First-principles data

1. Y3FeNi (C2/m), (20-3) surface, no spin: LDA surface energy 1.01 J/m²
2. Cu4FeAl3O8 (R-3m): r2SCAN+U enthalpy of formation -2.09 eV atom⁻¹
3. Ti₂Co₃RhIn₂ (Pn3̄m, No. 224): PBEsol (remark: the magnetic order is undecided) maximum atomic magnetic moment μ_max 0.76 μ_B, saturation magnetization 0.21 T, abs(P(EF)) 80 %, energy of the lowest non-ferromagnetic order relative to the ferromagnetic state 2 meV per magnetic atom
4. Zn₂InCrS₅ (Pc, No. 7): r2SCAN+rVV10 (remark: the magnetic order is undecided) magnetic moment per atom 0.33 Bohr magnetons per atom
5. Bi₄Ni₆O₁₉ (I23, No. 197): r2SCAN maximum atomic magnetic moment μ_max 0.27 μ_B, saturation magnetization 0.07 T, abs(P(EF)) 61 %, energy of the lowest non-ferromagnetic order relative to the ferromagnetic state 19.9 meV per magnetic atom
6. bridgmanite (magnesium metasilicate) (Pnma, No. 62), compare: structure: PBEsol volume calculated with the PBEsol functional 8.19 Å³/atom, E_f (PBEsol) -2.741 eV atom⁻¹ [expt.: volume = 8.13 Å³/atom (diffraction), formation enthalpy = -1457 kJ/mol, or -3.0206 eV/atom (Mg-perovskite, 298 K)]
7. BaCaPtAs₂ (Pmmn, No. 59): r2SCAN density 6.94 g/cc, signed distance to the hull of all other phases (positive above) 52 meV/atom, cohesive energy per atom 4.27 eV atom⁻¹, DOS at the Fermi level 0.03 per eV per atom
8. TlBiHg₄S₄ (F4̄3m, No. 216): r2SCAN+rVV10 mean atomic volume 37.8 Å³/atom
9. LaScHfO₅ (C2/m, No. 12): r2SCAN enthalpy of formation -3.79 eV atom⁻¹
10. CsCl-type rubidium chloride: r2SCAN+rVV10 mean atomic volume 29.3 Å³/atom [expt.: RbCl (Fm-3m): volume = 35.63 Å³/atom (diffraction)]
11. Ti₃MoN₅ (P2₁/m, No. 11), no spin: r2SCAN mean atomic volume 9.9 Å³/atom
12. BaMn₂SbP (I4mm, No. 107): HSE06 calculated direct gap Eg^dir 0.82 eV